DFT results

- ordered Ge0.5Si0.5O2 (space group No. 187), at a pressure of 8 GPa: PBE0 calculated lowest direct bandgap 7.458 eV
- Bi2Co4O9 (space group No. 55): PBE+U V/N 12.6 A^3/atom
- PtCdAl2 (space group P-3m1): PET-OMAD-S (machine-learned potential) bulk modulus 58 GPa
- LaYAl2O6 (space group No. 155), +1.2% axial strain in the [11-20] direction: r²SCAN V/N 10.6 A^3/atom
- alpha-molybdenum(VI) oxide (space group No. 62): optB88-vdW calculated lowest direct bandgap 2.691 eV [experiment: MoO3 (orthorhombic alpha-MoO3, Pnma): smallest direct gap = 3.2 eV (nanostructure, diffuse reflectance spectroscopy)]
- cobalt(II) sulfate (space group No. 63): RPBE total magnetic moment per atom 0.50 μB/atom
- zirconium triselenide, free-standing 2D crystal, biaxially strained in plane by -0.8%: LDA N(E) within ~0.2 eV of EF 0.137 states/eV per atom
- cubic perovskite strontium hafnate: PET-OMAD-S (machine-learned potential) longitudinal sound speed in the polycrystalline material 6.295 km s⁻¹, vt (polycrystal) 3.616 km s⁻¹, Debye temperature (elastic) 499.1 K [experiment: SrHfO3 (orthorhombic perovskite, Pnma): longitudinal speed of sound = 6118 m/s (ceramic, 298 K, 91% dense, ultrasonic pulse-echo), transverse speed of sound = 3531 m/s (ceramic, 298 K, 91% dense, ultrasonic pulse-echo), Debye temperature = 490 K (ceramic, from elastic constants, 91% dense, ultrasonic pulse-echo)]
- PbBeS2 (space group No. 166): AM05 V/N 18.1 A^3/atom
- WSnS4 (space group No. 187): PBE (remark: doubtful: it includes the strain energy of another functional's geometry) formation energy from the elements -0.30 eV atom⁻¹
- SrAl3Ga (space group No. 65): PBE+D3(BJ) N(E) within ~0.4 eV of EF 0.286 states/eV per atom
- Tl3AsSe2S (space group Cm): r²SCAN V/N 29.4 A^3/atom
- CrFe2B3 (space group No. 38): MACE-MPA-0 (machine-learned potential) (remark: without LO-TO splitting) ω_max(Γ) 774 cm⁻¹
- Y3AlN4 (space group No. 166), in the unit cell of Sc3AlN4: PBEsol (remark: doubtful) N(E) within ~0.2 eV of EF 0.027 states/eV per atom
- TiNb2TaC4 (space group No. 10), +4.5% axial strain in the [100] direction: MACE-MPA-0 (machine-learned potential) strain-induced change in total energy 30.77 meV atom⁻¹, stress along the uniaxial loading direction (positive for tension) 19.53 GPa
- Ag3Sb (space group P-6m2), -1% biaxial strain in the (0001) plane: PET-MAD-S 1.6 (machine-learned potential) V/N 19.9 A^3/atom [experiment: unstrained Ag3Sb (Pmm2): volume = 18.93 Å³/atom (diffraction)]
- In4AuSb5 (space group R3m), on the lattice of In4GaSb5: vdW-DF calculated bandgap energy 0.00 eV
- InAl3C3 (space group No. 187), -0.75% axial strain in the [1-100] direction: PBEsol N(E) within ~0.2 eV of EF 0.274 states/eV per atom, strain-induced change in total energy 0.344 meV atom⁻¹, stress along the uniaxial loading direction (positive for tension) -0.980 GPa
- sodium hexafluoroarsenate (space group No. 225): GW (G0W0@PBE) calculated bandgap energy 10.80 eV
- BeHgZn2Te4 (space group C2): LDA directionally averaged hole effective mass (harmonic mean) 0.178 m0
- ordered Hf0.5Zr0.5C (space group No. 8): LDA calculated bandgap energy 0.00 eV
- TaMoW2 (space group Pmmm): optB88-vdW formation energy from the elements -0.11 eV atom⁻¹
- ordered MoS1.5Se0.5 (space group No. 156), +3.6% axial strain in the [11-20] direction: GFN1-xTB (tight binding) (remark: doubtful: it relaxed to a cell whose proportions differ from the given one's by over 8%) strain-induced change in total energy 8.950 meV atom⁻¹, stress along the uniaxial loading direction (positive for tension) 4.151 GPa
- Ni3In2S2 (space group No. 166): PBE N(E) within ~0.2 eV of EF 0.490 states/eV per atom